DFT results

When trigonal Ba3SrTa2O9 (P-3m1) ((10-10) plane strained biaxially by +1.2%) is calculated with DFT-HSE06, the c-axis lattice parameter is 7.717 Å, the ρ is 7.043 g/cm3, the average nearest-neighbor distance is 2.168 Å, the d_min(Sr–first shell) is 2.402 Å, the longest Sr–neighbour distance in the first coordination sphere is 2.424 Å and the ε⊥ (normal to the (10-10) plane) is -0.763 %. In experiments on unstrained Ba3SrTa2O9 (P-3m1), a = 5.95, c = 7.47 Å (powder).

We ran DFT-r2SCAN on tetragonal ordered SrS0.2Se0.8 (I4/mmm) and found that its static dielectric constant κ is 10.7.

When WRuCo2 (I-4m2) is calculated with DFT (LDA), the net spin moment is 0.23 μB per atom.

We ran PET-OMat-S (machine-learned potential) on orthorhombic BaTl2S4 (Cccm) and found that its formation energy is -0.72 eV/atom.

When orthorhombic Hf3PbO8 (Immm) ((001) plane strained biaxially by -3%) is calculated with DFT-PBEsol (remark: without LO-TO splitting), the maximum zone-center phonon frequency (no LO-TO splitting) is 825 cm⁻¹.

When cubic ordered FeSi0.75Ge0.25 (Im-3m) is calculated with DFT-HSE06, the formation energy is 0.19 eV/atom.

We ran DFT-PBEsol on cubic ordered Ti0.5Hf0.5Cr2 (F-43m) (remark: without LO-TO splitting) and found that its maximum zone-center phonon frequency (no LO-TO splitting) is 391 cm⁻¹.

When triclinic W8NbMo (P-1) ((001) plane strained biaxially by -3%) is calculated with DFT-PBEsol, the D(E) averaged from about 0.2 eV below to about 0.2 eV above EF is 0.451 states/eV per atom, the strain energy per atom is 51.12 meV/atom and the avg. in-plane stress (+ = tension) is -17.92 GPa.